First-principles data

Task: estimate the PBEsol+D3(BJ)-ATM+SOC result for NaAgPo (P4/nmm) (remark: without LO-TO splitting).
Answer: highest zone-center phonon 163 cm⁻¹

Task: estimate the PBEsol result for cubic RuCuP (F$\bar{4}$3m, #216) (remark: without LO-TO splitting).
Answer: highest zone-center phonon 368 cm⁻¹

Task: estimate the PBEsol result for monoclinic PbCdSn$_{2}$Se$_{4}$ (P2/m, #10) (-1.5% axial strain in the [100] direction) (remark: without LO-TO splitting).
Answer: highest zone-center phonon 152 cm⁻¹

Q: What does PBEsol give for orthorhombic In$_{3}$GaP$_{3}$As (Amm2, #38) (+3% (001) biaxial strain) (remark: without LO-TO splitting)?
A: The highest zone-center phonon is 320 cm⁻¹.

Task: estimate the PBEsol result for orthorhombic TaMo$_{3}$ (Immm, #71) (remark: without LO-TO splitting).
Answer: highest zone-center phonon 261 cm⁻¹

Q: What does PBEsol give for monoclinic CdZn$_{3}$W$_{4}$O$_{16}$ (P2, #3) (same cell size and shape as MgZn$_{3}$W$_{4}$O$_{16}$) (remark: without LO-TO splitting)?
A: The highest zone-center phonon is 900 cm⁻¹.

Task: estimate the LDA result for monoclinic Ga$_{2}$Te$_{2}$BrI (Cm, #8) (remark: without LO-TO splitting).
Answer: highest zone-center phonon 279 cm⁻¹

Q: What does r2SCAN give for tetragonal Cs$_{4}$GaBr$_{5}$ (I4, #79) (remark: without LO-TO splitting)?
A: The highest zone-center phonon is 143 cm⁻¹.

Q: What does HSE06 give for rock salt CdSe (+2.4% biaxial strain parallel to (110), zero out-of-plane strain) (remark: without LO-TO splitting)?
A: The highest zone-center phonon is 64 cm⁻¹.
Experiment gives unstrained CdSe (wurtzite, P63mc) a zone-centre TO phonon of 172 cm⁻¹ (E1 (E perpendicular to c)).

Task: estimate the PET-OMAD-S (machine-learned potential) result for cubic Lu$_{4}$O (Pm$\bar{3}$m, #221) (remark: without LO-TO splitting).
Answer: highest zone-center phonon 304 cm⁻¹

Task: estimate the r2SCAN result for orthorhombic V$_{5}$Ge (Cmmm, #65) (remark: without LO-TO splitting).
Answer: highest zone-center phonon 330 cm⁻¹

Q: What does r2SCAN+rVV10 give for rhombohedral SnSb$_{2}$Te$_{4}$ (R$\bar{3}$m, #166) (+2.4% (0001) biaxial strain) (remark: without LO-TO splitting)?
A: The highest zone-center phonon is 159 cm⁻¹.
In experiments on unstrained SnSb2Te4 (R-3m), the highest zone-centre phonon is 160.9 cm⁻¹ (Raman scattering).

Task: estimate the r2SCAN result for Rb2LaScS4 (P2/m) (remark: without LO-TO splitting).
Answer: highest zone-center phonon 281 cm⁻¹

Q: What does PBEsol give for tetragonal Cd$_{4}$SbAsI$_{2}$ (I$\bar{4}$, #82) (remark: without LO-TO splitting)?
A: The highest zone-center phonon is 231 cm⁻¹.

Q: What does r2SCAN give for orthorhombic Nb$_{5}$Ni (Cmmm, #65) (+1% (001) biaxial strain) (remark: without LO-TO splitting)?
A: The highest zone-center phonon is 247 cm⁻¹.

Q: What does r2SCAN+D4 give for orthorhombic Si$_{2}$CN$_{4}$ (Aea2, #41) (remark: without LO-TO splitting)?
A: The highest zone-center phonon is 2341 cm⁻¹.

Q: What does PET-OMAD-S (machine-learned potential) give for orthorhombic TaTiMo$_{2}$P$_{4}$ (Pmm2, #25) (remark: without LO-TO splitting)?
A: The highest zone-center phonon is 409 cm⁻¹.

Task: estimate the r2SCAN result for Ta2W4Mo (R-3m) (remark: without LO-TO splitting).
Answer: highest zone-center phonon 240 cm⁻¹

Q: What does PET-MAD-S 1.6 (machine-learned potential) give for Ta2Ru3In (P4/mmm) (remark: without LO-TO splitting)?
A: The highest zone-center phonon is 206 cm⁻¹.

Q: What does rVV10 give for triclinic Hg$_{3}$Bi$_{2}$I$_{2}$ (P$\bar{1}$, #2) (remark: doubtful: it relaxed to a cell whose proportions differ from the given one's by over 8%; without LO-TO splitting)?
A: The highest zone-center phonon is 143 cm⁻¹.

Task: estimate the HISS result for orthorhombic LaPd$_{4}$Zn (Cmmm, #65) (-4.5% (100) biaxial strain) (remark: without LO-TO splitting).
Answer: highest zone-center phonon 269 cm⁻¹

Task: estimate the PET-OMAD-S (machine-learned potential) result for Rh2PdAl3 (P4/mmm) (remark: without LO-TO splitting).
Answer: highest zone-center phonon 354 cm⁻¹

Task: estimate the PBEsol result for tetragonal Zn$_{2}$SnSiN$_{4}$ (I$\bar{4}$, #82) (remark: without LO-TO splitting).
Answer: highest zone-center phonon 777 cm⁻¹

Q: What does HSE06 give for Pt4GeSi (P4/mmm) (remark: without LO-TO splitting)?
A: The highest zone-center phonon is 390 cm⁻¹.